First-principles data

Calculations on intermetallic TiTaNbAl$_{5}$ (space group P4/mmm) with DFT (LDA) yield a density of states within about 0.2 eV of the Fermi level of 0.367 states/eV per atom.
Calculations on Be4TeS3 (space group P-43m) with PET-OMAD-S (machine-learned potential) yield a shear modulus (Hill average) of 52.57 GPa, a Young's modulus (Hill average) of 129.6 GPa, a highest zone-centre vibration of the computed cell of 652.4 cm⁻¹, an energy of mixing from BeTe and BeS in the F-43m structure of 85.15 meV/atom, a Poisson's ratio (Hill average) of 0.233 and a longitudinal speed of sound in a polycrystal of 6.699 km/s.
Calculations on alpha-GeTe (space group R3m) (at 3 GPa) with DFT-PBEsol yield a shear modulus (Hill average) of 43.58 GPa, a Young's modulus (Hill average) of 105.5 GPa, an elastic constant C11 of 129.6 GPa, an elastic constant C12 of 24.54 GPa, an elastic constant C13 of 40.35 GPa and an elastic constant C33 of 82.93 GPa. Measurements on GeTe (R3m) at ambient pressure find a shear modulus of 23.4 GPa (ultrasonic pulse-echo time of flight). Measurements on GeTe (rhombohedral, R3m) at ambient pressure find a Young's modulus of 58.5 GPa (ceramic, 300 K, derived from ultrasonic sound velocities).
With MS2, we obtain for rock-salt zirconium(III) nitride (space group Fm-3m) (P = 5 GPa) a volume of 11.7 Å³ per atom. Experiment gives ZrN (Fm-3m) at ambient pressure a volume of 11.99 Å³/atom (diffraction).
With DFT-PBEsol, we obtain for calcium cadmium phosphide (CaCd$_{2}$P$_{2}$) (space group P-3m1) a lattice constant a of 4.254 Å, a lattice constant c of 6.934 Å, a density of 4.994 g/cm³ and a mean distance to the nearest neighbour of 2.673 Å. When it is measured, a = 4.277, c = 7.031 Å (diffraction) and the density is 4.87 g/cm³ (CaAl2Si2 type, X-ray density, X-ray diffraction).
With DFT (r2SCAN), we obtain for intermetallic IrCuAl$_{2}$ (space group P4/mmm) (remark: doubtful) an electron-phonon coupling constant λ of 0.410.
With DFT-PBEsol, we obtain for otavite (cadmium(II) carbonate) (P = 6 GPa) a lattice constant a of 4.933 Å, a lattice constant c of 15.46 Å, a density of 5.271 g/cm³, a mean distance to the nearest neighbour of 1.482 Å, a shortest distance from Cd to its first shell of neighbours of 2.253 Å and a longest distance from Cd to its first shell of neighbours of 2.253 Å. In the lab, CdCO3 (calcite type (otavite), R-3c) at ambient pressure shows a density of 5.0265 g/cm³ (299 K, X-ray diffraction). In the lab, CdCO3 (calcite type, R-3c) at ambient pressure shows a = 4.923, c = 16.287 Å.
Calculations on vanadium aluminum boride (VAlB) (space group Cmcm) (in the unit cell of MoAlB) with DFT (LDA) yield a density of states within about 0.2 eV of the Fermi level of 0.586 states/eV per atom.
Calculations on TiSiC$_{2}$ (space group P3m1) (ε_[0001] = +1%, uniaxial) with PET-OMAD-S (machine-learned potential) yield a mean lattice thermal conductivity at 300 K of 84.76 W/(m K), a lattice thermal conductivity across the c axis at 300 K of 101.9 W/(m K), a lattice thermal conductivity along the c axis at 300 K of 50.56 W/(m K) and a mean lattice thermal conductivity at 300 K with a single isotope of each element of 92.24 W/(m K).
Calculations on TaGe (space group P63/mmc) with DFT-PBEsol yield a resistivity times mean free path, ρλ (in the basal plane) of 13.34 10⁻¹⁶ Ω m² and a resistivity times mean free path, ρλ (along c) of 8.264 10⁻¹⁶ Ω m².
Calculations on 1T-lithium titanium disulfide with DFT (r2SCAN) yield a density of states within about 0.2 eV of the Fermi level of 0.536 states/eV per atom, a mean Fermi velocity of 3.577 10⁵ m/s, a Drude plasma energy (mean over directions) of 3.724 eV, a Drude plasma energy (in the basal plane) of 4.424 eV, a Drude plasma energy (along c) of 1.572 eV and a resistivity times mean free path, ρλ (mean over directions) of 14.71 10⁻¹⁶ Ω m².
With optB86b-vdW, we obtain for B2 BePd (space group Pm-3m) a density of states within about 0.2 eV of the Fermi level of 0.414 states/eV per atom, a mean Fermi velocity of 6.050 10⁵ m/s, a Drude plasma energy (mean over directions) of 7.109 eV and a resistivity times mean free path, ρλ (mean over directions) of 7.815 10⁻¹⁶ Ω m².
Calculations on ScCuS2 (space group P3m1) (+1.6% uniaxial strain along [0001]) with DFT (LDA) yield an electron effective mass of 0.61 electron masses.
With DFT-PBEsol, we obtain for intermetallic AgAl$_{3}$ (space group R-3m) (remark: without LO-TO splitting) a highest zone-center phonon of 316 cm⁻¹.
With DFT-PBEsol, we obtain for AlN (aluminium nitride) (-1% biaxial strain parallel to (0001)) an electron effective mass of 0.30 electron masses.
Calculations on KScTe2 (space group R-3m) with LAK yield an electron effective mass of 0.71 electron masses.
With DFT-PBE, we obtain for wurtzite magnesium selenide (-2% biaxial strain parallel to (0001)) a hole mass (harmonic mean over directions) of 0.594 m_e, an energy relative to the unstrained cell of 5.124 meV/atom and a mean in-plane stress, positive in tension of -1.548 GPa.
With DFT (LDA), we obtain for zinc-blende cadmium(II) sulfide (space group F-43m) a shear modulus (Hill average) of 18.35 GPa, a Young's modulus (Hill average) of 50.51 GPa, an elastic constant C11 of 81.50 GPa, an elastic constant C12 of 61.53 GPa and an elastic constant C44 of 27.54 GPa. In the lab, CdS (hexagonal, P63mc) shows a shear modulus of 15 GPa (293 K, polycrystal average from single-crystal data) and a Young's modulus of 42 GPa (polycrystal, 293 K).
With DFT-PBEsol, we obtain for intermetallic RuCuAl$_{2}$ (space group P4/mmm) an elastic Debye temperature of 510.1 K.
With DFT-PBEsol, we obtain for Al$_{3}$PAsSb (space group Imm2) (remark: doubtful) a static dielectric constant of 12.2.
With DFT (r2SCAN), we obtain for intermetallic Li$_{2}$MgTl (space group Fm-3m) a density of states within about 0.2 eV of the Fermi level of 0.285 states/eV per atom and a mean Fermi velocity of 10.63 10⁵ m/s.
With DFT (LDA), we obtain for ScMgGe (space group P63mc) (on the lattice of ScAuGe) a computed band gap of 0.00 eV.
Calculations on rhombohedral GeSe (space group R3m) with GW (G0W0@PBE) (remark: doubtful: the step to a band edge, which was taken from another method's bands, may not hold here) yield a computed band gap of 0.25 eV. Measurements on GeSe (orthorhombic, Pnma) find a band gap of 1.14 eV (single crystal).
Calculations on intermetallic LaCu$_{2}$ (space group P6/mmm) (P = 2.5 GPa) with DFT-PBEsol (remark: without LO-TO splitting) yield a highest zone-center phonon of 199 cm⁻¹.